DFT results

compound; symmetry; case; measured; theory; computed bandgap [eV]
bilayer strontium ruthenate (Sr₃Ru₂O₇); I4/mmm, tetragonal; -; -; r²SCAN; 0.00
NaAg₃Li₄S₄; P4̄3m, cubic; -; -; HSE06; 2.14
MnFeP2O6; Cm; -; -; PBEsol+U; 0.00
gallium telluride (GaTe); -; nanosheet, fixed GaSe cell; -; PBE+D4; 0.67
Na₂Ag₂SeTe; P4mm, tetragonal; -; -; HSE06@PBE; 0.95
bulk Janus 3R-MoSSe; -; -; MoSSe (P3m1): optical gap = 1.68 eV (film, 1 layer, photoluminescence); LDA; 0.60
rock salt sodium chloride; Fm3̄m, cubic; -; band gap = 8.9 eV; PBE0; 7.33
SnHgSTe; Pmm2; -; -; SCAN; 0.00
ZnCdIn₄Se₈; C2, monoclinic; -; -; r²SCAN; 1.43
SnSrHf2O6; P4/mmm; -; -; HSE06@PBE; 3.76
WMoO₆; Pmc2₁, orthorhombic; +0.5% (001) biaxial strain; -; vdW-DF-C09; 1.32
zinc blende aluminum phosphide; -; -1% (110) biaxial strain; unstrained AlP (F-43m): band gap = 2.52 eV; PBE; 1.50